Computed values

formula & space group & case & experiment & method & remark & result \\
\hline
Pt3In4 & R-3m & - & - & rev-vdW-DF2 & - & density of states N(E) averaged over approximately EF ± 0.4 eV 0.422 states/eV per atom \\
cubic Nb2VMo (110) surface & Fm-3m, No. 225 & film 11.2 angstroms in thickness & - & r²SCAN & - & mean nearest-neighbor separation 2.703 Å; height difference between the highest and lowest nuclei in the film 8.936 Å; minimum atomic pair distance r_min 2.671 Å \\
monoclinic HfSeTe & C2/m, No. 12 & substitutional arsenic impurity at the selenium site (As_Se), on 1 of 12 sublattice sites & - & rev-vdW-DF2 & - & density of states N(E) averaged over approximately EF ± 0.4 eV 0.176 states/eV per atom \\
tetragonal Ti2Fe & I4/mmm, No. 139 & - & - & GGA-PBEsol & - & volume 13.7 Å^3/atom \\
trigonal Mg2GeO4 & P-3m1, No. 164 & - & Mg2GeO4 (Pnma): bulk modulus 124.6 GPa (powder, synchrotron XRD in a diamond-anvil cell) & SevenNet-0+D3(BJ) (machine-learned potential) & - & bulk elastic modulus 115 GPa \\
orthorhombic Y2GaSi2 & Immm, No. 71 & - & - & HISS & - & calculated bandgap energy 0.00 eV \\
AgCuS & Pnma & - & - & GGA-PBEsol & - & formation energy per atom -0.12 eV/atom \\
BaIrPtS4O2 & C2 & - & - & SevenNet-0 (machine-learned potential) & - & bulk elastic modulus 38 GPa \\
NiAgCu6 & Pm & neutral B interstitial, 32-atom cell, from the pure elements & - & r²SCAN & - & E_form 0.85 eV \\
orthorhombic BiAlO3 (001) surface & Pcca, No. 54 & film 19.6 angstroms in thickness & - & WC & - & calculated bandgap energy 1.85 eV \\
trigonal SrMg2As2 (11-20) surface & P-3m1, No. 164 & film 8.8 angstroms in thickness & - & HSE & - & mean nearest-neighbor separation 2.720 Å; height difference between the highest and lowest nuclei in the film 6.684 Å; minimum atomic pair distance r_min 2.607 Å \\
monoclinic ordered In0.25Ga0.75As0.25Sb0.75 & Cm, No. 8 & - & - & r²SCAN & - & volume 23.4 Å^3/atom \\
tetragonal AgZn2MnS4 & I-42m, No. 121 & substitutional indium impurity at the zinc site (In_Zn), on 1 of 8 sublattice sites & - & AM05 & doubtful: it includes the strain energy of another functional's geometry & ΔE_sub -0.06 eV \\
CdZn3S3Te & Cm & (010) surface, 9.9 Å film & - & HSE12s & - & conduction band minimum below the vacuum level 3.39 eV \\
monoclinic BiTeS (010) surface & C2/m, No. 12 & film 8.5 angstroms in thickness & - & r²SCAN & doubtful & work function φ 4.55 eV \\
trigonal Au3In4Sb2 & P3m1, No. 156 & neutral gold vacancy (V_Au) (next to 7 In and 1 Sb), supercell size: 36 atoms & - & r²SCAN & - & density of states N(E) averaged over approximately EF ± 0.4 eV 0.354 states/eV per atom \\